DFT results

Formula, Symmetry, System, Method, Remark, Result, observed
trigonal CMnSV, "P3m1, #156", "+2.4% biaxial strain in the (0001) plane, other dimensions held", PBE, -, electronic density of states near the Fermi level (within about 0.2 eV) 0.684 states/eV per atom; spin polarisation in the vicinity of the Fermi level -22.62 %; maximum site-projected spin moment 2.371 Bohr magnetons, -
hexagonal cupric oxide, "P6_3mc, #186", -, PBEsol, -, electronic density of states near the Fermi level (within about 0.2 eV) 1.113 states/eV per atom; average band velocity magnitude at EF 2.293 10⁵ m/s; modulus of rigidity (Hill average) 19.74 GPa; aggregate Young's modulus Y (VRH) 56.73 GPa; elastic modulus C11 156.4 GPa; elastic modulus C12 129.1 GPa, "CuO (C2/c): shear modulus = 47 GPa (polycrystal, measured elastic data extrapolated to full density), Young's modulus = 125 GPa (polycrystal, measured elastic data extrapolated to full density)"
trigonal CGePb4, "P3m1, #156", -, vdW-DF-cx, -, electronic density of states near the Fermi level (within about 0.2 eV) 0.417 states/eV per atom, -
1T'-TaTe2, C2/m, +2% uniaxial strain along [100], LDA (VWN), -, electronic density of states near the Fermi level (within about 0.2 eV) 0.360 states/eV per atom, -
monoclinic niobium diantimonide, "C2/m, #12", "+1.6% biaxial strain in the (010) plane, other dimensions held", r²SCAN, doubtful, electronic density of states near the Fermi level (within about 0.2 eV) 0.135 states/eV per atom, -
orthorhombic MoW, "Imma, #74", -, WC, -, electronic density of states near the Fermi level (within about 0.2 eV) 0.539 states/eV per atom; average band velocity magnitude at EF 7.222 10⁵ m/s, -
tetragonal Ba2O6TaTi, "P4/mmm, #123", -, optB88-vdW, -, electronic density of states near the Fermi level (within about 0.2 eV) 0.227 states/eV per atom, -
tetragonal AlCo2Cu, "P4/mmm, #123", -, PBEsol, -, electronic density of states near the Fermi level (within about 0.2 eV) 1.229 states/eV per atom; average band velocity magnitude at EF 1.917 10⁵ m/s; spin polarisation in the vicinity of the Fermi level -73.15 %; maximum site-projected spin moment 0.618 Bohr magnetons; intraband plasma frequency ωp (isotropic average) 4.259 eV; unscreened plasma energy in the basal plane 4.505 eV, -
orthorhombic NbTa5, "Pmmm, #47", -, PBE, -, electronic density of states near the Fermi level (within about 0.2 eV) 1.169 states/eV per atom, -
trigonal PtSe4Ti, "P-3m1, #164", -, r2SCAN+rVV10, -, electronic density of states near the Fermi level (within about 0.2 eV) 0.233 states/eV per atom, -
monoclinic Ag5Cu2In3, "Pm, #6", -, r²SCAN, -, electronic density of states near the Fermi level (within about 0.2 eV) 0.304 states/eV per atom, -
tetragonal N3Nb2Ti, "I4/mmm, #139", -, PBEsol, -, electronic density of states near the Fermi level (within about 0.2 eV) 0.469 states/eV per atom, -